First-principles data

| Formula | Symmetry | Case | measured | Method | Remark | Result |
|---|---|---|---|---|---|---|
| cadmium beryllium sulfide Cd₃BeS₄ | #121 | - | - | hybrid DFT (HSE06) | - | calculated least direct gap 2.75 eV |
| barium platinum oxide Ba₂PtO₃ | #44 | gap: HSE06, wavelength: 589, thickness: 500 | - | DFT (r2SCAN) | - | calculated Kane energy of the transition across the least direct gap 0.07 eV |
| potassium tin arsenide KSn₃As₃ | #62 | - | - | the study of doping limits (r2SCAN+rVV10, against HSE06's band edges) | - | n-type doping limit below the conduction-band bottom -0.15 eV; p-type doping limit above the valence-band top -0.53 eV |
| Mn₅Fe₂ intermetallic | #12 | - | - | DFT (r2SCAN) | - | bulk modulus 88 GPa |
| GaCuGeTe₄ | #82 | - | - | DFT (r2SCAN) | - | formation energy -0.23 eV/atom |
| Ca2LaAu3 | Cmmm | (010) surface | - | RPBE | - | adsorption energy of N by RPBE 0.21 eV |
| calcium molybdenum oxide CaMo₅O₈ | #14 | - | - | DFT (r2SCAN) | - | shear modulus 87 GPa; Young's modulus 225 GPa |
| calcium magnesium tin oxide Ca₃MgSn₂O₈ | #15 | (110) face | - | DFT (r2SCAN) | - | surface energy 1.19 J/m2 |
| cubic perovskite lead titanate | - | neutral O vacancy defect (VO), O-rich | - | DFT (r2SCAN) | - | formation energy 4.31 eV |
| Sc₅SbTe₄ | #166 | (011̄2) face | - | DFT (r2SCAN) | - | adsorption energy of whole NH3 in r2SCAN -1.19 eV |
| rubidium chromate (Rb₂CrO₄) | #62 | (010) face, no spin | - | r2SCAN+rVV10 | - | surface energy 0.39 J/m2 |
| PtCuLa₄Ba₂O₁₀ | #65 | - | - | DFT (r2SCAN) | the magnetic order is undecided | largest atomic moment 0.61 μB; magnetisation 0.04 T; lead of parallel spins over the best other order 0.0 meV per magnetic atom |
| Ca4ZnO5 | I4 | - | - | DFT (r2SCAN) | - | density 3.90 g/cm³; energy above competing phases 61 meV/atom; cohesive energy 5.24 eV/atom |
| niobium germanide Nb₃Ge₂ | #127 | (201) face | - | DFT (PBEsol) | - | work function 4.48 eV |
| MgCdSe2 | P-4m2 | - | - | hybrid DFT (HSE06) | - | calculated least direct gap 2.45 eV; calculated band gap with spin-orbit coupling 2.32 eV |
| magnesium zinc iron oxide Mg₁₈Zn₈FeO₂₇ | #12 | (111̄) face | - | DFT (r2SCAN) | - | surface energy 1.00 J/m2 |
| La₄S₂I₃ | #164 | - | - | r2SCAN+rVV10 | - | work function of the lowest termination of the easiest face 3.97 eV |
| rubidium magnesium fluoride Rb₄MgF₆ | #167 | - | - | hybrid DFT (HSE06) | - | calculated band gap 7.85 eV |
| magnesium zinc telluride MgZn₃Te₄ | #121 | (001) face | - | DFT (r2SCAN) | - | surface energy 0.41 J/m2 |
| lutetium scandium nitride LuScN₂ | #166 | - | - | HSE06 with spin-orbit coupling where it matters, over all directions | - | electron effective mass 0.23 m_e |
| sodium terbium oxide NaTbO₂ | #141 | - | - | DFT (r2SCAN) | - | density 6.46 g/cm³; energy above competing phases -118 meV/atom |
| ScTaN2 | P63/mmc | (20-21) surface | - | DFT (r2SCAN) | - | surface energy 2.51 J/m2 |
| BaGd2NiO5 | Immm | - | volume = 14.07 Å³/atom (diffraction) | r2SCAN+U+rVV10 | - | volume 13.9 Å³/atom |
| CeRuRh intermetallic | #74 | (100) face | - | DFT (r2SCAN) | - | work function 3.33 eV |
| AsTeS₂ | #1 | - | - | G0W0 with the Wannier-Mott model (from r2SCAN) | with the binding by the Wannier-Mott model | energy of the lowest direct exciton by G0W0 and the Bethe-Salpeter equation 1.89 eV |
| modderite (cobalt arsenide) | - | - | formation enthalpy = -13.6 kcal/mol (CoP type, 298 K) | DFT (PBEsol) | - | formation energy -0.36 eV/atom |
| Nb₃Mo intermetallic | #225 | (331) face | - | DFT (r2SCAN) | - | surface energy 2.61 J/m2 |
| CdAg₂SiSe₂S₂ | #5 | - | - | the study of doping limits (r2SCAN+rVV10, against HSE06's band edges) | - | n-type doping limit below the conduction-band bottom 0.72 eV; p-type doping limit above the valence-band top 0.29 eV |
| OsSbTe | #14 | - | density = 10.96 g/cm³ (arsenopyrite type, 298 K, X-ray density) | r2SCANh | - | calculated least direct gap 1.82 eV; calculated band gap with spin-orbit coupling 1.42 eV; density 10.96 g/cm³; energy above competing phases -12 meV/atom |
| NaCl-type lanthanum antimonide | - | - | bulk modulus = 71.5 GPa (powder, high-pressure X-ray diffraction) | r2SCAN+rVV10 | - | bulk modulus 57 GPa |
| sodium mercury telluride Na₂HgTe₂ | #72 | (101) face, atoms: as cut | - | band alignment in G0W0 (on r2SCAN's bands) | - | ionisation energy by G0W0 5.38 eV; electron affinity by G0W0 3.81 eV |
| alpha-silicon nitride | - | interstitial Na (Naᵢ) | - | DFT (r2SCAN) | - | binding energy of one added Na atom -2.55 eV; voltage for one added Na atom -2.55 V; volume that one added Na atom takes up 4.3 Å³; change of the cell's net moment with one Na atom added 0.00 μB |